DFT results

Cu$_3$Ni$_3$Ti$_2$ in R32, no. 155 by phonons alone in r2SCAN, at 300 K → mean free path of electrons at 300 K in r2SCAN, with any correction for spin-orbit coupling 7.8 nm, phonon-limited resistivity at 300 K 31.56 μΩ cm
S$_4$Sc$_4$Se in C2/m, no. 12, (0 0 1) facet by DFT (r2SCAN) → surface energy 0.63 J/m2
Mg$_{11}$Mn$_2$O$_{13}$ in Immm, no. 71 by Boltzmann equation in r2SCAN+U → mean width of the phonons, as a share of their frequency, at 300 K by the Boltzmann equation in r2SCAN+U 1.11 %
beta-NaFeO2-type MgN$_2$Sn, (1 2 0) facet by DFT (r2SCAN) → ionization energy 4.67 eV
zinc-blende CdTe in F$\bar{4}$3m, no. 216, temperature: 300 by Boltzmann equation in PBEsol → mean lattice thermal conductivity at 300 K by the Boltzmann equation in PBEsol 5.93 W/(m K), lattice thermal conductivity in its worst direction at 300 K by the Boltzmann equation in PBEsol 5.93 W/(m K), ratio of the best direction's lattice thermal conductivity to the worst's at 300 K by the Boltzmann equation in PBEsol 1.00, mean width of the phonons, as a share of their frequency, at 300 K by the Boltzmann equation in PBEsol 2.60 %, share of the lattice thermal conductivity that is tunnelling between modes at 300 K by the Boltzmann equation in PBEsol 2.00 %; vs observed: thermal conductivity 7.5 W/(m K) (300 K)
LaZn9Al2 in I41/amd by a learned potential, Reuss's bound at 300 K, on a structure that the potential relaxed and DFT didn't → Reuss bulk modulus at 300 K by a learned potential 73.3 GPa
Sc10As3Te3 in P-62m by DFT (r2SCAN) → volume 21.0 Å³/atom
LuCuO2 in R-3m by r2SCANh → net moment 0.00 μB/atom